r2SCAN+rVV10 run on AgMgGaSe3 (1 1 1) [Cc, No. 9] finished: E_surf = 0.56 J m⁻²
r2SCAN+rVV10 run on Cs3Tl7Bi4 [Immm] finished: D_calc = 8.62 g cm⁻³, energy relative to the most stable decomposition products = 25 meV/atom, cohesive energy = 2.32 eV atom⁻¹, total density of states (TDOS) at E_F = 0.46 per eV per atom
r2SCAN+rVV10 run on Pt2Mo-type MoNi2 (0 1 3), without spin polarization finished: workfunction = 4.90 eV
DFT-r2SCAN run on YAgIn2 (0 0 1) [I4/mmm, No. 139] finished: workfunction = 4.10 eV
DFT-r2SCAN run on TiV2N [P4/nmm, No. 129] finished: formation energy = -0.99 eV atom⁻¹
DFT-r2SCAN run on orthorhombic Sr2Si finished: cell volume per atom = 33.4 Å3/atom; vs observed: volume = 33.35 Å³/atom (diffraction)
optB86b-vdW run on Ge2Te3 [P-31m, No. 162] finished: total magnetic moment per atom = 0.00 μB per atom
DFT-r2SCAN run on Er4GeS2 [Cmcm, No. 63] (remark: 4f moments left out) finished: total magnetic moment per atom = 0.00 μB per atom
DFT-HSE06 run on scheelite-type ZrGeO4 finished: calculated smallest valence-to-conduction band separation at the same k-point = 5.96 eV, calculated band gap including spin-orbit coupling = 5.80 eV
DFT-r2SCAN run on HfO2 (2 0 1) [P42/nmc, No. 137] finished: E_surf = 1.40 J m⁻²
Boltzmann equation in r2SCAN, with Mg's mass set to 47.9 run on layered hexagonal MgMoN2, temperature: 300, grain: 20, mass of: Mg, mass: 47.9 finished: orientation-averaged phonon thermal conductivity at room temperature from the Boltzmann transport equation using r²SCAN and a modified mass for one element = 54.35 W/mK, maximum directional κ_L at room temperature from the r2SCAN phonon Boltzmann transport equation with one element's mass modified = 62.20 W/mK, smallest principal component of the lattice thermal conductivity tensor at room temperature from the Boltzmann transport equation with r²SCAN and a modified mass for one element = 38.63 W/mK, ratio of κ_ph along the most conductive direction to that along the least conductive at room temperature with one element assigned a different mass (Boltzmann transport, r²SCAN meta-GGA) = 1.61, orientationally averaged lattice thermal conductivity κ_l at room temperature with monoisotopic elements and mass substitution on one species (Peierls–Boltzmann equation, r2SCAN) = 75.53 W/mK, mean phonon Γ/ω at room temperature (r2SCAN BTE, atomic mass of one species altered) = 0.34 %
r2SCAN+rVV10 run on GeF4 [I-43m, No. 217] finished: total magnetic moment per atom = 0.00 μB per atom
DFT-HSE06 run on Sr3MoO6 [P21/c] finished: total magnetic moment per atom = 0.00 μB per atom
DFT-r2SCAN run on Ca2BeSi2O7 (0 0 1) [P-421m, No. 113] finished: E_surf = 1.34 J m⁻²
r2SCAN+rVV10 run on Pb3CdSe4 [Pm-3m, No. 221] finished: cell volume per atom = 27.4 Å3/atom
DD-r2SCANH with spin-orbit coupling run on CdGeN2 [Pna21, No. 33] finished: minimum direct energy gap less the fundamental gap with the dielectric-dependent hybrid DD-r²SCANH = 0.00 eV
r2SCAN+DMFT at 600 K with U = 7.5 eV and a fixed double counting, paramagnetic, with an assumed rate for phonons run on FeCo5Al4 [R-3m, No. 166], u: 7.5, double counting: fixed, bands: r2scan, kelvin: 600 finished: ρ (paramagnetic, DMFT, T = 600 K) = 223 micro-ohm cm, paramagnetic DMFT Seebeck coefficient at 600 K = -29 μV/K
DFT-HSE06 run on MgBe2P2 [P-3m1, No. 164] finished: total magnetic moment per atom = 0.00 μB per atom
r2SCAN+U run on MnSnF4 [P-1, No. 2] finished: bulk elastic modulus = 25 GPa
DFT-r2SCAN run on GaNbO4 [C2/m, No. 12] finished: a-axis lattice thermal conductivity at room temperature (r2SCAN, phonon BTE) = 7.66 W/mK, lattice thermal conductivity along the b axis at room temperature (BTE, r2SCAN) = 11.04 W/mK, κ_L along c at room temperature (r2SCAN-BTE) = 8.74 W/mK, thermal-conductivity-weighted median phonon mean free path at room temperature from r2SCAN BTE calculations = 55.0 nm, directionally averaged lattice thermal conductivity κ_l at room temperature for a monoisotopic composition (Peierls–Boltzmann equation, r2SCAN) = 9.24 W/mK, four-phonon scattering fraction for heat-carrying modes at room temperature from the Boltzmann transport equation with r2SCAN = 5.8 %
DFT-r2SCAN run on Nb2SbS2 [P21/m, No. 11] finished: D_calc = 5.93 g cm⁻³, energy relative to the most stable decomposition products = 84 meV/atom, cohesive energy = 5.19 eV atom⁻¹, total density of states (TDOS) at E_F = 0.32 per eV per atom
r2SCAN+rVV10 run on ScMgSbTe (10-13) [P63mc, No. 186] (remark: may be polar) finished: E_surf = 0.78 J m⁻²
DFT-r2SCAN run on Zr3Ag4 [I4/mmm, No. 139] (remark: the magnetic order is undecided) finished: maximum on-site magnetic moment = 0.32 μ_B, spontaneous magnetization = 0.00 T, absolute spin polarisation at the Fermi level = 0.00 %, min(E_non-FM) − E_FM = -1 meV per magnetic atom
r2SCAN+rVV10 run on Li2ZrCl6 [P-31m, No. 162] finished: D_calc = 2.62 g cm⁻³, energy relative to the most stable decomposition products = -22 meV/atom, cohesive energy = 4.07 eV atom⁻¹; vs observed: Li2ZrCl6 (phase not stated): density = 2.5 g/cm³ (298 K)